Simulation summary

With SevenNet-l3i5 (machine-learned potential), we obtain for rutile germanium(IV) oxide (uniaxial [100] strain of -0.8%) a strain energy per atom of 0.340 meV per atom and an applied uniaxial stress (σ > 0 for tension) of -1.397 GPa.
With DFT-LDA, we obtain for a freestanding sheet of In4S2SeTe a conduction-band effective mass of 0.19 m₀.
Calculations on AgIrW2 (space group Pmm2) with DFT (PBEsol) (remark: doubtful: it includes the strain energy of another functional's geometry) yield a ΔH_f of 0.23 eV per atom.
Calculations on Ge5SSe2Te2 (space group P1) (ordered Cm structure with 40% unlike-atom pairs) with DFT (PBEsol) yield a lattice constant a of 3.989 Å, a lattice parameter b of 4.098 Å, a c-axis lattice parameter of 14.51 Å, a ρ of 5.749 g/cm3 and a nearest-neighbor distance averaged over all atoms of 2.639 Å.
With DFT (PBEsol), we obtain for NbO6Rb2Ta (space group Pmm2) a calculated minimum direct band gap of 2.304 eV.
Calculations on neodymium ferrite (space group Pm-3m) (P = 5 GPa) with DFT (PBEsol) (remark: not the ground state) yield a lattice constant a of 3.738 Å, a ρ of 7.891 g/cm3, a nearest-neighbor distance averaged over all atoms of 2.024 Å, a smallest first-neighbour distance of neodymium of 2.643 Å, a d_max from Nd to its first coordination shell of 2.643 Å and a ΔV/V of -2.354 %. In the lab, NdFeO3 (perovskite, Pnma) at ambient pressure shows a density of 7.007 g/cm³ (from unit-cell volume).
Calculations on PdN6H12O4 (space group C2/m) (+3.6% biaxial strain in the (001) plane, other dimensions held) with rev-vdW-DF2 yield an electronic DOS in a window of about ±0.4 eV centered on the Fermi energy of 0.232 states/eV per atom, a strain energy per atom of 1.240 meV per atom and an average in-plane stress (tensile positive) of 1.277 GPa.
With DFT (PBEsol), we obtain for Cl12Cs4GeTi (space group R-3m) a volume of 29.5 Å3/atom.
Calculations on a freestanding sheet of BrGe2P (-2% in-plane biaxial strain) with HSE03 yield an E_vac − E_VBM of 5.33 eV.
Calculations on C4Si3Ti (space group P3m1) (constrained to the HfSi3C4 lattice) with DFT (PBEsol) yield a nearest-neighbor distance averaged over all atoms of 1.938 Å and a mean Ti-site bond distance (CN = 4) of 2.033 Å.
With PET-MAD-S 1.6 (machine-learned potential), we obtain for delta-molybdenum mononitride (space group P63mc) (+2.25% strain along the [0001] axis, no transverse cell relaxation) a strain energy per atom of 8.276 meV per atom and an applied uniaxial stress (σ > 0 for tension) of 11.82 GPa.
Calculations on Ge6Si5Sn (space group Pm) (uniaxial [100] strain of +0.8%) with GLLB-SC (remark: doubtful: the k-points may have missed a band edge, or a crossing of bands) yield a conduction-band effective mass of 0.37 m₀.
With DFT (PBEsol), we obtain for N4NbTi2V (space group C2/m) ((100) biaxial strain, ε = -0.8%) an electronic DOS in a window of about ±0.2 eV centered on the Fermi energy of 0.471 states/eV per atom, a strain energy per atom of 1.977 meV per atom and an average in-plane stress (tensile positive) of -4.278 GPa.
Calculations on Fe2Ni3Pt3 (space group Cmmm) (P = 10 GPa) with DFT (PBE) yield a net magnetization of 1.18 μB per atom.
With RPBE, we obtain for Y2BiP3 (space group P-6m2) (remark: doubtful) an electronic DOS in a window of about ±0.2 eV centered on the Fermi energy of 0.138 states/eV per atom.
With vdW-DF-cx, we obtain for CsF2N2Re (space group C2/c) (uniaxial [100] strain of -2%) a calculated minimum direct band gap of 1.058 eV.
With DFT (PBEsol), we obtain for InN5Sc3Y (space group R3m) a reciprocal of the direction-averaged inverse hole effective mass of 0.402 m₀.
With PET-OMat-S (machine-learned potential), we obtain for AsIn3NP (space group P3m1) a compression modulus of 63 GPa.
With DFT (PBEsol), we obtain for K2Li2Ta3NbO12 (space group R3) a conduction-band effective mass of 1.08 m₀.
Calculations on fcc cobalt metal ((001) biaxial strain, ε = +1.2%) with DFT (PBE) yield an electronic DOS in a window of about ±0.2 eV centered on the Fermi energy of 1.194 states/eV per atom, a mean Fermi velocity ⟨v_F⟩ of 3.684 10⁵ m/s, a DOS spin polarization near E_F of -73.82 %, a maximum local spin moment of 1.742 μB, a strain energy per atom of 2.400 meV per atom and an average in-plane stress (tensile positive) of 2.932 GPa. In experiments on Co (cubic close-packed (fcc), nanocrystalline, Fm-3m), the ordered moment is 1.8 μB (film, 21.6 nm, for Co, 300 K, SQUID magnetometry).
Calculations on Fe2O6PbZr (space group R3) with SevenNet-l3i5 (machine-learned potential) yield an elastic stiffness constant C44 of 40.35 GPa, a Hill-averaged Poisson ratio of 0.322, an isotropic aggregate V_P of 5.298 km s⁻¹, a shear sound speed (polycrystalline) of 2.715 km s⁻¹ and a Debye temperature Θ_D from the average sound velocity of 389.3 K.
With DFT-LDA, we obtain for Mo7Ru (space group Im-3m) an electronic DOS in a window of about ±0.2 eV centered on the Fermi energy of 0.986 states/eV per atom.
With r2SCAN meta-GGA, we obtain for As3Nb2P5W2 (space group Cm) a calculated E_g of 0.00 eV.
With HSE06@PBE, we obtain for a sheet of CdPb3O4 (remark: doubtful) an E_vac − E_VBM of 5.11 eV.
With DFT (PBEsol), we obtain for InGa2PSb2 (space group P3m1) a volume of 27.6 Å3/atom.
Calculations on Ag4CsSe3 (space group P4/mmm) with PET-OMAD-S (machine-learned potential) (remark: without LO-TO splitting) yield a highest Γ-point phonon frequency of 155 cm⁻¹.
Calculations on AlGa2N3 (space group Cmc21) with DFT (PBEsol) (remark: without LO-TO splitting) yield a highest Γ-point phonon frequency of 704 cm⁻¹.
Calculations on BaPbO3 (space group Imma) with HSE06@PBE (remark: doubtful: the step to a band edge, which was taken from another method's bands, may not hold here) yield a calculated E_g of 0.38 eV.
With PBEsol+U, we obtain for CdS2Zn (space group P-4m2) a lowest optical phonon frequency at Γ (imaginary shown as negative) of 69.45 cm⁻¹.
Calculations on HfW2Si6 (space group C222) with r2SCAN meta-GGA (remark: doubtful: the average over energy may be far from the value at the Fermi level itself, and can even change the other way) yield an electronic DOS in a window of about ±0.2 eV centered on the Fermi energy of 0.219 states/eV per atom.
With DFT (PBE), we obtain for L10 GaTi (uniaxial [001] strain of +1.2%) a volume of 15.8 Å3/atom.
With DFT (PBEsol), we obtain for AsIn8P7 (space group Cm) a ΔH_f of -0.10 eV per atom.